Computed values

At the r2SCAN level, orthorhombic Ru₅La₂B₄ (Fmmm, no. 69) shows a volume per atom of 14.4 A^3/atom.

According to r2SCAN+rVV10, TlPbOF (P4/nmm) has a crystal density of 8.75 g/cm^3, a decomposition energy ΔE_d (compound minus competing phases) of 26 meV per atom and a crystal binding energy relative to isolated atoms of 3.85 eV per atom.

According to PBEsol, scheelite-type barium tungstate (I4₁/a, no. 88) has a volume per atom of 16.4 A^3/atom.

At the r2SCAN+rVV10 level, the (0001) surface plane of trigonal ZrSi₂N₄ (P-3m1, no. 164) shows a surface formation energy of 0.24 J/m².

According to HSE06, triclinic WUO₆ (P-1, no. 2) has a computed E_gap of 3.27 eV.

At the r2SCAN with independent particles and HSE06's gap, where absorption reaches 1 per μm level, monoclinic ordered Ge₀.₇₅Si₀.₂₅O₂ (P2₁/c, no. 14) (gap: HSE06, wavelength: 589, thickness: 500) (remark: 0.86 eV above the gap) shows an absorption onset (α = 1 μm⁻¹) of 5.30 eV.

At the HSE06 level, YAuTe2 (R-3m) shows a computed minimum direct band gap of 2.07 eV.

According to r2SCAN+rVV10, orthorhombic AlZn₂LiTe₄ (Pnma, no. 62) has a crystal density of 4.81 g/cm^3 and a crystal binding energy relative to isolated atoms of 2.99 eV per atom.

At the r2SCAN level, monoclinic TiYO₃I (C2/m, no. 12) shows a crystal density of 4.37 g/cm^3, a decomposition energy ΔE_d (compound minus competing phases) of 10 meV per atom and a crystal binding energy relative to isolated atoms of 6.24 eV per atom.

At the r2SCAN level, the (10-11) surface plane of rhombohedral Ni₁₂BaB₆ (R-3m, no. 166) (NSP calculation) shows a surface formation energy of 1.94 J/m².

At the r2SCAN+rVV10, averaged at 300 K level, monazite-type LaAsO4 (P21/c) shows a direction-averaged hole mass of 3.55 m_0.

According to r2SCAN, monoclinic Pb₅CsF₁₁ (Cm, no. 8) has a crystal density of 6.92 g/cm^3, a decomposition energy ΔE_d (compound minus competing phases) of 30 meV per atom and a crystal binding energy relative to isolated atoms of 4.01 eV per atom.

According to r2SCAN, rhombohedral RbN₃ (rubidium azide) (R-3m, no. 166) has a crystal density of 2.24 g/cm^3 and a crystal binding energy relative to isolated atoms of 3.93 eV per atom. In the lab, RbN3 (I4/mcm) shows a density of 2.788 g/cm³ (293 K).

At the RPBE energies in a Boltzmann average over cells with 0 to 3 CO level, ruthenium on rhenium (0001) at 100 °C under an applied strain of −2% shows a coverage of CO of 0.26 ML.

According to r2SCAN, rhombohedral Cu₈ScBa (R-3m, no. 166) (NSP calculation) has an E_form of -0.03 eV per atom.

At the r2SCAN+rVV10 level, rhombohedral CaSnO₃ (calcium stannate) (R3c, no. 161) shows a m_h* along the heaviest direction of 3.19 m_0, a vertical energy spacing from the valence band edge to the next band below of 0.34 eV, a minimum interband spacing to the next-higher band over near-edge electron states of 3.25 eV and a smallest energy separation to the next band among states near the valence band maximum of 0.24 eV.

According to r2SCAN, the (1 1 1) surface plane of L12 Nb₃Si has a work function φ of 4.63 eV.

At the r2SCAN+rVV10 level, La3Th2C3 (R-3m) (remark: the magnetic order is undecided) shows a maximum local magnetic moment of 0.20 μB, a volume magnetization μ_0M of 0.00 T, a magnitude of the spin polarization at the Fermi level of 0.0 % and an energy of the lowest non-ferromagnetic order relative to the ferromagnetic state of -1.3 meV per magnetic atom.

At the r2SCAN+rVV10 level, tetragonal ordered MgSe₀.₅S₀.₅ (P4/mmm, no. 123) shows a crystal density of 3.51 g/cm^3, a decomposition energy ΔE_d (compound minus competing phases) of 22 meV per atom and a crystal binding energy relative to isolated atoms of 3.92 eV per atom.

According to r2SCAN, tetragonal TaBa₂RbO₅ (I4/mcm, no. 140) has an E_form of -2.83 eV per atom.

At the PBE level, tetragonal GaTh₂ (I4/mcm, no. 140) shows a volume per atom of 27.8 A^3/atom. In experiments on it, the volume is 27.75 Å³/atom (diffraction).

According to VASP (PBE), 14 µm of 3C-BN, doped to 2e15 cm⁻³ has a reverse breakdown voltage of 4650 V, a field required for an electron-initiated impact ionization coefficient of 10⁴/cm of 7.30 MV/cm and a hole-initiated impact ionisation threshold (E_th,h) of 6.45 eV.

According to RPBE, the (101) surface of marcasite-type RuAs2 (Pnnm) has a DFT (RPBE) adsorption energy for H* of -0.06 eV.

At the r2SCAN+rVV10 level, rhombohedral TlSbF₆ (thallium hexafluoroantimonate) (R-3, no. 148) shows a volume per atom of 15.3 A^3/atom.